Simulation summary

Calculations on Mg2AsCl (space group R3m) with HSE06 yield a calculated electronic band gap of 0.68 eV.

Calculations on V2CN (space group P4/mmm) ((110) in-plane biaxial strain of -2.4%, no out-of-plane cell relaxation) with PBEsol yield a calculated electronic band gap of 0.00 eV.

Calculations on MoFeAl6 (space group C2/m) (+2.4% biaxial strain parallel to (100)) with r2SCAN yield a calculated electronic band gap of 0.00 eV.

Calculations on PbSn4S2Te3 (space group I4mm) with HSEsol yield a calculated electronic band gap of 0.29 eV.

Calculations on ordered Hf0.75Zr0.25S2 (space group P-4m2) with HSE06 yield a calculated electronic band gap of 1.56 eV.

With PBE, we obtain for NbVSe5 (space group Pmn2_1) a calculated electronic band gap of 0.00 eV.

Calculations on beta-InSe (space group P6_3/mmc) (external pressure of 2 GPa) with GW (G0W0 from PBE) yield a calculated electronic band gap of 1.08 eV. Measurements on InSe (P63/mmc) at ambient pressure find a band gap of 1.28 eV.

Calculations on CdPtH6 (space group R-3) with HSE06@PBE yield a calculated electronic band gap of 1.66 eV.

With HSE06, we obtain for a sheet of CrSBr (-2.4% uniaxial strain in its plane, at right angles to a shortest lattice vector) a calculated electronic band gap of 1.81 eV.

With HSE06, we obtain for PbCdSSe (space group P63mc) (-2.25% uniaxial strain along [0001], other dimensions held) a calculated electronic band gap of 1.85 eV.

With vdW-DF-C09, we obtain for ScIn2AlO6 (space group R3) a calculated electronic band gap of 2.48 eV.

Calculations on BiTeI (space group P6_3mc) with PBEsol yield a calculated electronic band gap of 1.10 eV. In experiments on BiTeI (trigonal layered ambient-pressure phase, P3m1), the band gap is 0.38 eV.